Computed values

According to HSE06 hybrid DFT, orthorhombic Cd5Se3Te2 in Imm2 (+1.6% biaxial strain in the (010) plane) has an a of 4.536 Å, a cell length b of 22.01 Å, a lattice parameter c of 6.403 Å, a crystal density of 5.477 g/cc, a mean NN distance of 2.710 Å and a min. Cd–1NN distance of 2.676 Å. According to r2SCAN meta-GGA, monoclinic ScAlN2 in C2/m (+1% uniaxial strain along [100]) has an a of 10.17 Å, a cell length b of 3.031 Å, a lattice parameter c of 5.281 Å, a crystal density of 4.140 g/cc, a mean NN distance of 2.099 Å and a min. Sc–1NN distance of 2.134 Å. According to r2SCAN+D3(BJ), monoclinic SnPtS2Te2 in P2/m (-1.2% uniaxial strain along [100]) has an a of 6.077 Å, a cell length b of 3.860 Å, a lattice parameter c of 6.580 Å, a crystal density of 6.856 g/cc, a mean NN distance of 2.533 Å and a min. Te–1NN distance of 2.686 Å. At the r2SCAN meta-GGA level, rhombohedral SbAlO3 in R3m shows an a of 5.397 Å, a lattice parameter c of 6.789 Å, a crystal density of 5.723 g/cc, a mean NN distance of 1.890 Å and an average distance between Al and its 6 nearest neighbours of 1.944 Å. According to r2SCAN+D3(BJ), Pt2Se3Te in P3m1 has an a of 3.820 Å, a lattice parameter c of 10.29 Å, a crystal density of 9.635 g/cc, a mean NN distance of 2.558 Å, a min. Se–1NN distance of 2.534 Å and a longest Se bond length in the first coordination shell of 2.560 Å. At the r2SCAN meta-GGA level, zinc-blende SiGe in F-43m (at 1.5 GPa) shows an a of 5.512 Å, a crystal density of 3.994 g/cc, a mean NN distance of 2.387 Å, a min. Ge–1NN distance of 2.387 Å, a longest Ge bond length in the first coordination shell of 2.387 Å and a relative volume change of -1.685 %. According to r2SCAN meta-GGA, trigonal KIrS2 in P-3m1 has an a of 3.684 Å, a lattice parameter c of 6.922 Å, a crystal density of 6.031 g/cc and a mean NN distance of 2.597 Å. According to HSE06 hybrid DFT, BaSI in C2/m has an a of 8.087 Å, a cell length b of 6.269 Å, a lattice parameter c of 8.894 Å, a crystal density of 4.376 g/cc, a mean NN distance of 2.907 Å and an average S nearest-neighbor distance of 2.098 Å. At the r2SCAN meta-GGA level, trigonal SnGe6C in P3m1 (+2.25% uniaxial strain along [0001]) shows an a of 3.890 Å, a lattice parameter c of 13.32 Å, a crystal density of 5.389 g/cc, a mean NN distance of 2.338 Å, a min. C–1NN distance of 2.042 Å and a longest C bond length in the first coordination shell of 2.042 Å. At the r2SCAN meta-GGA level, wurtzite cadmium selenide (at 1 GPa) shows an a of 4.316 Å, a lattice parameter c of 7.042 Å, a crystal density of 5.595 g/cc, a mean NN distance of 2.641 Å, a min. Se–1NN distance of 2.641 Å and a longest Se bond length in the first coordination shell of 2.646 Å. Experiment gives CdSe (P63mc) at ambient pressure a density of 5.74 g/cm³ (300 K). Experiment gives CdSe (wurtzite, P63mc) at ambient pressure a = 4.3, c = 7.01 Å (300 K). According to r2SCAN meta-GGA, orthorhombic Zr2NbCo2 in Immm (+1.2% biaxial strain in the (001) plane) has an a of 3.851 Å, a cell length b of 5.407 Å, a lattice parameter c of 8.187 Å, a crystal density of 7.661 g/cc, a mean NN distance of 2.574 Å and a min. Co–1NN distance of 2.408 Å. According to r2SCAN meta-GGA, B19 TiAu martensite has an a of 4.607 Å, a cell length b of 2.961 Å, a lattice parameter c of 4.941 Å, a crystal density of 12.06 g/cc, a mean NN distance of 2.831 Å and a min. Ti–1NN distance of 2.831 Å. Experiment gives it a = 4.622, b = 2.914, c = 4.897 Å (orthorhombic Pmma, 5 K, neutron powder diffraction, on the paper's own axes). At the r2SCAN meta-GGA level, tetragonal YZr2N3 in I4/mmm (+0.5% biaxial strain in the (001) plane) shows an a of 3.328 Å, a lattice parameter c of 13.98 Å, a crystal density of 6.722 g/cc, a mean NN distance of 2.283 Å, a min. Y–1NN distance of 2.353 Å and a longest Y bond length in the first coordination shell of 2.395 Å. At the DFT (PBEsol) level, TlInCl3 in R3 (+0.75% biaxial strain in the (0001) plane) shows an a of 7.608 Å, a lattice parameter c of 18.62 Å, a crystal density of 4.543 g/cc, a mean NN distance of 2.709 Å, a min. Cl–1NN distance of 2.518 Å and a longest Cl bond length in the first coordination shell of 2.558 Å. At the HSE06 hybrid DFT level, rhombohedral AuCrS2 in R-3m (+2% biaxial strain in the (10-10) plane) shows an a of 3.529 Å, a lattice parameter c of 21.70 Å, a crystal density of 6.543 g/cc, a mean NN distance of 2.355 Å, a min. Cr–1NN distance of 2.409 Å and a longest Cr bond length in the first coordination shell of 2.430 Å. Experimentally, unstrained AuCrS2 (R-3m) has a = 3.502, c = 21.531 Å (powder X-ray diffraction). At the r2SCAN meta-GGA level, orthorhombic Ru2AgCu3 in Amm2 (at 3 GPa) shows an a of 4.431 Å, a cell length b of 2.507 Å, a lattice parameter c of 14.24 Å, a crystal density of 10.51 g/cc, a mean NN distance of 2.507 Å and a min. Ru–1NN distance of 2.507 Å.